Simulation summary

Formula; Symmetry; System; measured; Theory; Remark; Result
hawleyite (CdS); -; (110) facet, 12.5 Å slab; CdS (P63mc): electron affinity 4.5 eV (approximate value); PBE0@PBE; -; E_vac − E_CBM 3.87 eV
Li15Si4; I-43d, no. 220; neutral Si(i), supercell size: 38 atoms; -; PBE+D4; -; density of electronic states g(E) within roughly 0.4 eV on either side of the Fermi level 0.157 states/eV per atom
ordered In0.75Ga0.25P; Amm2, no. 38; -; In0.75Ga0.25P (P63mc): band gap 1.6 eV (nanostructure, 10 K, photoluminescence assigned to band-to-band emission); HSE06; -; "calculated max. energy gap near E_F 1.418 eV; calculated energy of the lowest unoccupied state relative to the highest occupied state 1.418 eV"
GaAlS3; C2/m, no. 12; -; -; r²SCAN; -; V/N 18.9 Å³ per atom
InAlPSb(11-20) slab; R3m, no. 160; 8.5 Å slab; -; r2SCAN+D3(BJ); -; VBM depth below vacuum 5.31 eV
ScGeSbTe4; R3m, no. 160; two-dimensional (2D) nanosheet, 1L; -; rev-vdW-DF2; -; cleaving energy 0.33 J/m2
CdO; -; (110) film, about 8 Å thick; -; PBE; -; work function 4.87 eV
CrCo2(110) slab; I4/mmm, no. 139; 10.4 Å slab; -; PET-OMat-S (machine-learned potential); -; surface energy 2.77 J/m2
WC-type CrC(11-20) slab; -; 8.0 Å slab; -; PBEsol; doubtful; work function 4.33 eV
Zn2ScGa3O8; R-3m, no. 166; -; -; PBEsol; doubtful: it includes the strain energy of another functional's geometry; formation energy -2.13 eV/atom
Li2ZnGeO4; C2/m; (010) surface, 5.8 Å film; -; PBEsol; -; "nearest-neighbor distance averaged over all atoms 1.874 Å; z_max − z_min of the slab's atomic positions 4.871 Å; minimum nearest-neighbour distance 1.735 Å"
Ti2NbN3(100) slab; C2/m, no. 12; 19.4 Å slab; -; PBEsol; -; density of electronic states g(E) within roughly 0.2 eV on either side of the Fermi level 0.432 states/eV per atom
ordered Si1.5Ge0.5C(100) slab; Imm2, no. 44; 6.2 Å slab; -; PBE; -; VBM depth below vacuum 5.27 eV
Li2AuNiO4; I-4m2, no. 119; -; -; MACE-MPA-0 (machine-learned potential); -; "C44 69.01 GPa; ν (Hill average) 0.272; v_L (polycrystal) 5.276 km/s; speed of sound (shear waves, polycrystal) 2.954 km/s; Debye temperature derived from elastic moduli 456.5 K"
Cr3Si-type Ti3Pt; -; neutral H(i), Ti-rich limit, 32-atom supercell; -; PBE; -; formation energy -0.51 eV
SrRuO3; Cmcm, no. 63; neutral Vac(Ru), 30-atom cell, chemical potentials of the pure elements; -; r²SCAN; doubtful: it includes the strain energy of another functional's geometry; formation energy 3.18 eV
chalcostibite CuSbS2; Pnma; (100) surface, 9.0 Å film; CuSbS2 (Pnma): ionisation energy 4.98 eV (surface cleaned in vacuo, no thermal treatment, Sb- and S-rich surface, XPS); PBE; -; VBM depth below vacuum 5.08 eV
γ-CuTi-type TiAg(100) slab; -; 8.6 Å slab; -; PBEsol; -; "nearest-neighbor distance averaged over all atoms 2.732 Å; z_max − z_min of the slab's atomic positions 7.204 Å; minimum nearest-neighbour distance 2.640 Å"
RuNiAl2(110) slab; P4/mmm, no. 123; 8.4 Å slab; -; PBEsol; -; "nearest-neighbor distance averaged over all atoms 2.478 Å; z_max − z_min of the slab's atomic positions 6.307 Å; minimum nearest-neighbour distance 2.412 Å"
BiSbSTe2; Pm, no. 6; -; -; PBEsol; -; formation energy -0.18 eV/atom
Si4GeC3; P-43m; -; -; PBE; -; formation energy 0.21 eV/atom
SnReS4; P-6m2; I substituting for S (next to 3 Re), 1 in 16; -; optB88-vdW; -; ΔE_sub 1.29 eV
ordered Cd0.5Zn0.5Se(11-20) slab; R3m, no. 160; 4.2 Å slab; -; PBE; -; "nearest-neighbor distance averaged over all atoms 2.454 Å; z_max − z_min of the slab's atomic positions 2.709 Å; minimum nearest-neighbour distance 2.398 Å"
chalcopyrite MgSiAs2(110) slab; -; 10.5 Å slab; -; PBEsol+D3(BJ); doubtful: it includes the strain energy of another functional's geometry; surface energy 1.00 J/m2